Computed values

| Compound | Space group | System | Method | Remark | Magnetic moment per atom [μB/atom] | experiment |
|---|---|---|---|---|---|---|
| ScAu2CrO4 | P-3m1 | - | DFT-PBE | - | 0.4 | - |
| MnFePt2 | I-4m2 | - | DFT-r2SCAN | not the ground state | 2.0 | - |
| strontium zirconium ruthenium oxide (Sr2ZrRuO6) | C2/m, no. 12 | +3% uniaxial strain along [100], other dimensions held | DFT-PBE | - | 0.2 | - |
| barium lanthanum iron oxide (BaLaFe2O6) | Fm-3m, no. 225 | -1% uniaxial strain along [111] | DFT-PBEsol | - | 0.6 | - |
| alpha-cobalt | P6_3/mmc, no. 194 | - | DFT-r2SCAN | - | 1.7 | saturation moment per atom = 1.71 μB (298 K) |
| CaCu5-type lanthanum pentanickel | P6/mmm, no. 191 | +1.5% biaxial strain in the (11-20) plane | DFT-PBEsol | - | 0.2 | - |
| potassium manganese phosphide (KMnP) | P4/nmm, no. 129 | at 4 GPa | DFT (LDA) | not the ground state | 0.4 | - |
| spinel MnIn2O4 | - | +1.5% biaxial strain in the (001) plane, other dimensions held | AM05+U | - | 0.0 | - |
| sodium lithium nickel oxide (NaLiNi2O4) | Imma, no. 74 | - | PBE+U | - | 0.2 | - |
| high-temperature V3O5 | C2/c | -3% biaxial strain in the (001) plane, other dimensions held | DFT (LDA) | - | 0.5 | - |
| cobalt chromium oxide (Co6CrO8) | P-1, no. 2 | - | DFT-r2SCAN | - | 1.3 | - |
| Mo4GaSe8 | F-43m | -2.4% biaxial strain in the (110) plane | DFT-PBEsol | - | 0.1 | - |
| Fe2Co2Pt | R3m | - | DFT-r2SCAN | - | 2.0 | - |
| Li4Ni3AlO8 | R-3m | - | DFT-r2SCAN | - | 0.2 | - |
| Ca2CuFeO4 | P4/mmm | - | RPBE | - | 0.4 | - |
| cobalt ruthenium silicide (Co2RuSi) | Fm-3m, no. 225 | on the lattice of Co2FeSi | DFT (LDA) | - | 0.6 | - |
| manganese cobalt germanide (MnCo2Ge) | Fm-3m, no. 225 | - | DFT-PBEsol | - | 1.2 | saturation moment per atom = 1.245 μB (5 K, SQUID magnetometry) |
| Fe2In | Cmmm | - | r2SCAN+rVV10 | not the ground state | 0.0 | - |
| intermetallic MnFeCo3Ni3 | P-4m2, no. 115 | - | revTPSS | - | 1.6 | - |
| Li2CoMnO4 | P2/c | - | PBE+U | - | 0.0 | - |
| Sr3Ni3SbAs2 | I41md | - | DFT-PBE | - | 0.0 | - |
| calcium manganese nitride (Ca2Mn2N) | P4/mmm, no. 123 | -0.5% biaxial strain in the (001) plane | DFT-PBEsol | - | 0.0 | - |
| manganese vanadium oxide (MnVO4) | Cmmm, no. 65 | - | DFT (LDA) | - | 0.5 | - |
| sodium vanadium selenide (NaVSe2) | R-3m, no. 166 | - | DFT (LDA) | - | 0.5 | - |